Simulation summary

DD-RSH-CAM gives CsRbMg₂P₂ in P4mm a calculated smallest direct gap of 2.488 eV.

HISS gives Ca₂LaBiO₆ in R-3 a bulk modulus of 125 GPa.

PBEsol predicts that Rb₄TeSeS₄ in Cm (remark: doubtful) has a mean electronic relative permittivity of 5.725 and a long-wavelength refractive index (mean over directions) of 2.393.

rVV10 gives rock-salt VC in Fm-3m a density of states within about 0.2 eV of the Fermi level of 0.593 states/eV per atom and a mean Fermi velocity of 4.491 10⁵ m/s.

SevenNet-l3i5 (machine-learned potential) gives ZrPdAg₂ in I4/mmm a formation energy of -0.23 eV/atom.

HSE06 gives FeCu₄S₄ in I-42m a magnetic moment of 0.44 μB/atom.

r²SCAN predicts that ThCdNAs in R-3m (+1.5% uniaxial strain along [11-20]) has a lowest optical phonon at the zone centre (negative if imaginary) of 60.16 cm⁻¹.

PBEsol+DMFT predicts that CuO in P4₂/mmc (biaxial ε∥ = +1.5%, (100) plane) has a largest lasting moment of a d shell in the paramagnet of 0.846 μB and a largest instantaneous moment of a d shell of 0.945 μB.

In experiments on PbS (Fm-3m), the shear modulus is 32.6 GPa (galena, 293 K), the Young's modulus is 70.4 GPa (ultrasonic pulse echo), the C11 is 126.1 GPa (rock salt, 300 K), the C12 is 29.8 GPa (cubic), the C44 is 24.8 GPa (300 K) and the Poisson's ratio is 0.276 (isotropic average of measured elastic constants). PBEsol predicts that galena (PbS) in Fm-3m has a shear modulus (Hill average) of 32.93 GPa, a Young's modulus (Hill average) of 83.54 GPa, an elastic constant C11 of 148.6 GPa, an elastic constant C12 of 15.86 GPa, an elastic constant C44 of 19.75 GPa and a Poisson's ratio (Hill average) of 0.268.

PBEsol gives K₂ThCu₂S₄ in C2/m (ε_biax = +1.5% in the (100) plane, all other strains zero) (remark: without LO-TO splitting) a highest zone-center phonon of 306 cm-1.

PBEsol predicts that MgScPdSn in F-43m has a lowest optical phonon at the zone centre (negative if imaginary) of 45.42 cm⁻¹.

MACE-MPA-0 (machine-learned potential) predicts that Zr6CuAg in Pm-3 has a bulk modulus of 115 GPa.

HSE06 gives HgF₂ in Pnma (+1% axial strain in the [100] direction) (remark: without LO-TO splitting) a highest zone-center phonon of 373 cm-1.

HISS gives Sc₂TiGaC in P4/mmm a bulk modulus of 132 GPa.

SevenNet-0 (machine-learned potential) gives BaMgGe in Pnma (remark: without LO-TO splitting) a highest zone-center phonon of 193 cm-1.

LAK predicts that Mg₂Hg₄Te₃Se₃ in P1 has an electron effective mass of 0.07 m_e.

LDA gives HfMo₃Zr₂C₂N₄ in Amm2 (remark: doubtful: it includes the strain energy of another functional's geometry) a formation energy of -1.13 eV/atom.

SevenNet-0 (machine-learned potential) gives CuNi4AlP in P4/mmm a shear modulus (Hill average) of 46.25 GPa, a Young's modulus (Hill average) of 127.3 GPa, an elastic constant C11 of 219.0 GPa, an elastic constant C12 of 162.6 GPa, an elastic constant C13 of 141.6 GPa and an elastic constant C33 of 222.1 GPa.

PBEsol predicts that LiRuF₆ in P312 (biaxial ε∥ = +2.4%, (0001) plane) has a largest spin moment on one atom of 1.717 μB, an energy relative to the unstrained cell of 2.212 meV/atom and a mean in-plane stress, positive in tension of 1.153 GPa.

LAK gives Pd₂Ni₂GeSi in P4mm (remark: doubtful: it includes the strain energy of another functional's geometry) a formation energy of -0.43 eV/atom.

LDA predicts that CdPbSeTe in P3m1 (at a pressure of 3 GPa) has a volume of 29.2 Å³/atom.

r2SCAN-L gives CaAu5 in F-43m a formation energy of -0.42 eV/atom.

SevenNet-l3i5 (machine-learned potential) predicts that ZrTiAg in P4/mmm has a lowest optical phonon at the zone centre (negative if imaginary) of 66.78 cm⁻¹.

LDA predicts that Sr₃ZnN₂O in P4/mmm has a bulk modulus of 88 GPa.

LDA gives Pd₅Sn in C2 (lattice parameters set to Ag₅Sn values) a density of states within about 0.2 eV of the Fermi level of 0.868 states/eV per atom.

PBEsol gives Ti₆PtIn in Pm-3 a resistivity at 300 K of 69.4 μΩ cm.

MS2 gives CdSb₂ in I4₁22 a density of states within about 0.2 eV of the Fermi level of 0.070 states/eV per atom.

LDA+SOC gives Mg₄STeSe₂ in Amm2 a bulk modulus of 49 GPa.

r²SCAN predicts that Cu3TaS2Te2 in Cmm2 has a lowest optical phonon at the zone centre (negative if imaginary) of 69.49 cm⁻¹, a mean electronic relative permittivity of 7.214 and a long-wavelength refractive index (mean over directions) of 2.686.

HSE06 gives Ga₂Al₃Sb₃As₂ in Imm2 (remark: doubtful: it includes the strain energy of another functional's geometry) a formation energy of -0.37 eV/atom.

r²SCAN gives RbLiBr₂ in Immm (at a pressure of 6 GPa) a static dielectric constant of 4.8.

HSE06+D3(BJ) predicts that Au₂BrI in P4₂cm (remark: doubtful: it relaxed to a cell whose proportions differ from the given one's by over 8%) has an electron effective mass of 0.46 m_e.